Calculated properties

crystal & space group & system & functional & result & measured \\
\hline
ordered Sr$_{0.5}$Ca$_{0.5}$AgAs$_{0.5}$P$_{0.5}$ & P-3m1, #164 & biaxially strained by +3% in the (0001) plane & DFT-HSE06 & cell volume per atom 24 Å³ per atom & - \\
TaSSe & - & two-dimensional structure, uniaxial strain of +2% parallel to the shortest primitive vector & PET-OMat-S (machine-learned potential) & softest optical mode frequency at q = 0 (negative if unstable) 156.0 1/cm & - \\
SrLa2S2F4 & I4/mmm & - & DFT-PBEsol & cell volume per atom 18 Å³ per atom & - \\
Rb2MnI6 & Fm-3m & on the lattice of K2MnI6 & HSEsol & maximum site-projected spin moment 4.024 μB & - \\
lime (calcia) & - & - & rigid-ion Morse (force field) & cell volume per atom 14 Å³ per atom & volume 13.95 Å³/atom (298 K, diffraction) \\
ordered In$_{0.375}$Ga$_{0.625}$Se$_{0.625}$S$_{0.375}$ & P3m1, #156 & biaxially strained by +1.5% in the (0001) plane & r2SCAN+D3(BJ) & strain perpendicular to the (0001) plane -0.987 % & - \\
Ta$_2$Ag$_9$Ni & I4/mmm, #139 & ordering with I4/mmm symmetry, 67% of pairs unlike & r2SCAN+rVV10 & electronic density of states near the Fermi level (within about 0.4 eV) 0.834 states/eV per atom; spin polarization ratio near the Fermi energy 27.25 %; maximum site-projected spin moment 1.568 μB & - \\
Fe2Ni12AlGa & I4/mmm & - & DFT-r2SCAN & electronic density of states near the Fermi level (within about 0.4 eV) 0.556 states/eV per atom; spin polarization ratio near the Fermi energy -46.36 %; maximum site-projected spin moment 3.138 μB & - \\